Formula, Space group, System, Theory, Remark, Result, experiment
C5H8N4O4, Cc, pressurized to 2 GPa, r2SCAN+D3(BJ), -, hole mass (harmonic mean over directions) 2.905 m_e, -
BaMg2Si2O7, C2/c, +1% uniaxial strain along [100], PBEsol, -, "hole mass (harmonic mean over directions) 6.065 m_e; energy relative to the unstrained cell 0.268 meV/atom; uniaxial stress, positive in tension 0.644 GPa", -
C12H10CuN12, P-1, "(001) biaxial strain, ε∥ = +1.5%, ε⊥ = 0", r2SCAN+D3(BJ), doubtful, hole mass (harmonic mean over directions) 2.856 m_e, -
CaK2Se2, P-3m1, "(10-10) biaxial strain, ε∥ = +1.6%, ε⊥ = 0", LDA, doubtful, hole mass (harmonic mean over directions) 2.168 m_e, -
MgCdZn2O4, R3m, "(11-20) biaxial strain, ε∥ = +3%, ε⊥ = 0", SCAN, -, hole mass (harmonic mean over directions) 0.664 m_e, -
hexagonal La2O3, P-3m1, +4.5% shear strain between [1-100] and [0001], optB88-vdW, doubtful, hole mass (harmonic mean over directions) 1.622 m_e, -
Ga2ZrO5, Cmcm, -, PBEsol, -, hole mass (harmonic mean over directions) 1.479 m_e; median energy of the optical transitions 8.563 eV, -
C9H8ClNO3, P-1, pressurized to 1.5 GPa, rVV10, doubtful, hole mass (harmonic mean over directions) 4.121 m_e, -
LiLu2NbO6, P21/c, (010) in-plane biaxial strain of +1.6%, PBEsol, doubtful, hole mass (harmonic mean over directions) 2.208 m_e, -
C20H28Br2O4, P21/c, -, SCAN+rVV10, doubtful, hole mass (harmonic mean over directions) 4.845 m_e, -
C6Al2Cl10N2S4, P-1, pressurized to 0.5 GPa, LDA, -, hole mass (harmonic mean over directions) 2.635 m_e, -
C24H16S2, P21/c, at 0.5 GPa, r2SCAN+D3(BJ)-ATM, -, hole mass (harmonic mean over directions) 2.290 m_e, -
CClSb, I4mm, at 1.5 GPa, MS0, -, hole mass (harmonic mean over directions) 0.993 m_e, -
ZnLuAlTe4, I-4, -, LDA, -, hole mass (harmonic mean over directions) 1.609 m_e, -
silver hydrogen fluoride, P63/mmc, -, r2SCAN, doubtful, hole mass (harmonic mean over directions) 5.905 m_e, -
Pb3ZrTiSnO9, Cm, -0.5% biaxial strain in the (010) plane, mBJ, -, hole mass (harmonic mean over directions) 0.826 m_e, -
C28H10F8Se4, P21/c, -, rVV10, doubtful, hole mass (harmonic mean over directions) 1.662 m_e, -
Pb4GaTaO8, Cmmm, pressurized to 2 GPa, r2SCAN, -, hole mass (harmonic mean over directions) 0.537 m_e, -
CoGeF4, C2/c, pressurized to 3 GPa, PBEsol, doubtful, hole mass (harmonic mean over directions) 3.649 m_e, -
SrO2, C2/c, -, HSE06, doubtful: the differences between the cells may be largely numerical noise or rounding, hole mass (harmonic mean over directions) 1.610 m_e, -
K2SI3Br3, Fmm2, (001) in-plane biaxial strain of +1.6%, r2SCAN, doubtful, hole mass (harmonic mean over directions) 0.826 m_e, -
SnPt2S3Se3, P3m1, (0001) in-plane biaxial strain of -1.6%, rVV10, -, "hole mass (harmonic mean over directions) 0.832 m_e; energy relative to the unstrained cell 5.668 meV/atom; mean in-plane stress, positive in tension -2.611 GPa", -
tetragonal scheelite bismuth orthovanadate, -, (001) in-plane biaxial strain of +1.6%, r2SCAN, -, "hole mass (harmonic mean over directions) 1.136 m_e; energy relative to the unstrained cell 4.468 meV/atom; mean in-plane stress, positive in tension 3.441 GPa", -
gallium tantalate, Immm, -, r2SCAN, -, hole mass (harmonic mean over directions) 2.260 m_e; energy relative to the Cmmm order 31.45 meV/atom, -
C4H5NO4S, P-1, -, rVV10, -, hole mass (harmonic mean over directions) 4.340 m_e, -
C4H3N3, Pc, +4.5% uniaxial strain along [001], rVV10, doubtful, hole mass (harmonic mean over directions) 4.635 m_e, -
Mg5CdS2Se4, P1, -, PBEsol, -, hole mass (harmonic mean over directions) 0.503 m_e, -
NiAs-type barium monoxide, -, -, AM05, -, hole mass (harmonic mean over directions) 0.779 m_e, -
delta-gallium(II) selenide, -, shear strain of +3% between the [1-100] and [11-20] directions, r2SCAN+D3(BJ), -, hole mass (harmonic mean over directions) 0.308 m_e; energy relative to the unstrained cell 2.690 meV/atom; shear stress 1.161 GPa, "GaSe (P63mc): hole mass 1.33 m_e (film, 2 layers, in the basal plane, room-temperature ARPES)"
C6H5BrN2, P-1, -, rVV10, doubtful, hole mass (harmonic mean over directions) 3.502 m_e, -
UZn2P2O10, C2/m, -, r2SCAN, -, hole mass (harmonic mean over directions) 2.280 m_e; shear modulus (Hill average) 38.58 GPa; Young's modulus (Hill average) 101.3 GPa; Poisson's ratio (Hill average) 0.313; longitudinal speed of sound in a polycrystal 5.265 km/s, -
C8H10INO, P-1, -, HSE06+D3, doubtful, hole mass (harmonic mean over directions) 4.822 m_e, -